DFT results

HSE06 predicts that NaTe (Pbcn, no. 60) has a computed bandgap of 1.19 eV.
r2SCAN predicts that the (001) facet of Ba3(PSe4)(PO4) (P-1, no. 2) has an E_surf of 0.21 J m⁻².
G₀W₀@r2SCAN gives C6H5OF (fluorophenol) (P21, no. 4) an offset of the lowest direct bandgap above the fundamental bandgap in one-shot GW before excitonic corrections of 0.00 eV.
r2SCAN predicts that KNi2S2 (I4/mmm, no. 139) (remark: the magnetic order is undecided) has a largest site-resolved magnetic moment of 1.11 μB, a saturation magnetisation μ_0M_s of 0.36 T, an abs(P(E_F)) of 39 % and an energy of the lowest non-ferromagnetic order relative to the ferromagnetic state of 0.0 meV per magnetic atom.
r2SCAN predicts that PdO2 (P42/mnm) has a computed bandgap of 0.00 eV.
BEEF-vdW predicts that Co2FeSi (Fm-3m, no. 225) (compare: elements) has a BEEF-vdW formation energy of -0.348 eV per atom and a Bayesian error estimate for the energy of formation (BEEF-vdW) of 0.117 eV per atom. In the lab, it shows a formation enthalpy of -154 kJ/mol (powder, 298 K, high-temperature direct synthesis calorimetry).
r2SCAN gives MoMn3B4 (Pm, no. 6) a largest site-resolved magnetic moment of 2.60 μB, a saturation magnetisation μ_0M_s of 1.17 T, an abs(P(E_F)) of 11 % and an energy of the lowest non-ferromagnetic order relative to the ferromagnetic state of 79 meV per magnetic atom.
r2SCAN predicts that a TaGe(210) slab (P213, no. 198) has an E_surf of 2.08 J m⁻².